| Formula | Space group | Method | Remark | Mean atomic volume [A^3/atom] | measured |
|---|---|---|---|---|---|
| rutile titanium dioxide | P42/mnm | rVV10 | - | 10.7 | volume = 10.41 Å³/atom (diffraction) |
| B2 YMg | Pm-3m | BEEF-vdW | - | 27.5 | volume = 27.37 Å³/atom (diffraction) |
| chromium(II) orthosilicate | Fddd | PBE+U | - | 11.6 | volume = 10.89 Å³/atom (diffraction) |
| CrB-type scandium monosilicide | - | MACE-MPA-0 (a learned potential that was trained on PBE), at its own relaxed structure and not DFT's | - | 18.0 | - |
| bismuth orthosilicate | I-43d | r2SCAN0 | - | 14.3 | volume = 14.32 Å³/atom (diffraction) |
| HoCoO3 | Pnma | PBE | - | 10.4 | volume = 10.27 Å³/atom (diffraction) |
| Heusler Ru2TiSn | - | HSE06 | - | 15.1 | - |
| LBO (LiB3O5) | Pna21 | vdW-DF-cx | - | 9.0 | volume = 8.90 Å³/atom (293 K, diffraction) |
| chalcopyrite cadmium silicon arsenide | I-42d | vdW-DF-cx | - | 23.8 | - |
| Magnéli phase V5O9 | P-1 | revPBE+D3 | - | 9.9 | volume = 10.00 Å³/atom (diffraction) |
| Cs3Cu2I5 | Pnma | rVV10 | - | 41.8 | volume = 42.61 Å³/atom (diffraction) |
| Ni2TiIn | Fm-3m | PBE | - | 14.4 | - |
| hexagonal zinc sulfide | - | BEEF-vdW | - | 20.5 | volume = 19.81 Å³/atom (diffraction) |
| zinc-blende GaAs | F-43m | PET-OMATPES (a learned potential that was trained on r2SCAN), at its own relaxed structure and not DFT's | - | 22.8 | volume = 22.59 Å³/atom (diffraction) |
| alpha-tungsten monoboride | I41/amd | vdW-DF2 | - | 11.0 | volume = 10.27 Å³/atom (diffraction) |
| zinc-blende beryllium sulfide | F-43m | OFR2 | - | 14.4 | - |
| spinel-type potassium tetracyanomercurate | - | rVV10 | - | 23.7 | volume = 23.61 Å³/atom (diffraction) |
| orthorhombic iodine | - | optB88-vdW | - | 41.3 | volume = 42.63 Å³/atom (diffraction) |
| siderite (iron carbonate) | - | r2SCAN+D4 | - | 9.6 | volume = 9.75 Å³/atom (diffraction) |
| monoclinic silver orthovanadate | - | optB86b-vdW | - | 14.4 | volume = 14.58 Å³/atom (100 K, diffraction) |
| YNiAl2 | Cmcm | BLYP | - | 18.5 | - |
| PdH | Fm-3m | PBE0 | - | 8.6 | volume = 8.52 Å³/atom (diffraction) |
| demicheleite-(Br) (BiSBr) | Pnma | r2SCAN0 | - | 28.6 | volume = 26.00 Å³/atom (diffraction) |
| orthorhombic gadolinium orthoferrite | - | r2SCAN+U, at 300 K with vibrations | - | 11.7 | volume = 11.50 Å³/atom (diffraction) |
| FeB-type YNi | - | PBE+D3 | - | 19.5 | volume = 20.34 Å³/atom (diffraction) |
| Ag2MoI4O14 | C2/c | vdW-DF-cx | - | 14.1 | volume = 14.80 Å³/atom (293 K, diffraction) |
| ScNi2 | Fd-3m | BLYP | - | 14.3 | volume = 13.72 Å³/atom (diffraction) |
| NaBa4Sb3O12 | Im-3m | r2SCAN+rVV10 | - | 14.1 | volume = 14.18 Å³/atom (298 K, diffraction) |
| layered lithium cobalt oxide | R-3m | MS2 | - | 7.9 | volume = 8.06 Å³/atom (diffraction) |
| BaFeF4 | Cmc21 | HSE06+D3 | - | 15.1 | volume = 15.33 Å³/atom (diffraction) |
| beta-triniobium octabromide | - | revPBE | it relaxed far from the starting structure | 36.5 | volume = 25.64 Å³/atom (diffraction) |
| TlAgSe2 | P-31m | SCAN | - | 28.1 | volume = 28.01 Å³/atom (diffraction) |